With PET-OMat-S (machine-learned potential), we obtain for ordered Ti1.5Zr1.5N2 [#8] an average volume per atom of 13 Å^3/atom. With rigid-ion Morse (force field), we obtain for ordered Sn0.125Ge0.125Si0.75O2 [#12] an average volume per atom of 9 Å^3/atom. With MACE-MPA-0 (machine-learned potential), we obtain for intermetallic TaTi3 [#225] an average volume per atom of 17 Å^3/atom. Calculations on CuPt-ordered InAs0.5Sb0.5 with PET-MAD-S 1.6 (machine-learned potential) yield an average volume per atom of 32 Å^3/atom. With DFT-LDA, we obtain for ordered In0.2Ga0.4Al0.4As [#8] an average volume per atom of 23 Å^3/atom. With PET-MAD-S 1.6 (machine-learned potential), we obtain for Ba2Ag2PBi [#187] an average volume per atom of 30 Å^3/atom. With PET-OMat-S (machine-learned potential), we obtain for iridium cobalt cadmium silicide (IrCoCdSi) [#99] an average volume per atom of 14 Å^3/atom. Calculations on wurtzite BP with PBE+D4 yield an average volume per atom of 11 Å^3/atom. When BP (F-43m) is measured, the volume is 11.68 Å³/atom (diffraction). Calculations on Al5InP4As2 [#8] with MACE-MPA-0 (machine-learned potential) yield an average volume per atom of 22 Å^3/atom. With GGA-PBEsol, we obtain for α-CsSO2F [#62] an average volume per atom of 22 Å^3/atom. With PET-MAD-S 1.6 (machine-learned potential), we obtain for Ti2HfCN2 [#139] an average volume per atom of 11 Å^3/atom. Calculations on titanium niobium oxide (TiNbO4) [#113] with MACE-MPA-0 (machine-learned potential) yield an average volume per atom of 12 Å^3/atom. With r²SCAN, we obtain for molybdenum tungsten oxide (Mo2WO9) [#65] an average volume per atom of 15 Å^3/atom. With PBE+D3(BJ), we obtain for HfZrSe4 [C2/m] an average volume per atom of 24 Å^3/atom. Calculations on monoclinic LaTaO4 with GGA-PBEsol yield an average volume per atom of 13 Å^3/atom. Measurements on LaTaO4 (P21/c) find a volume of 13.58 Å³/atom (diffraction). With rVV10, we obtain for Te [#5] an average volume per atom of 36 Å^3/atom. Experimentally, Te (P3221) has a volume of 33.77 Å³/atom (diffraction).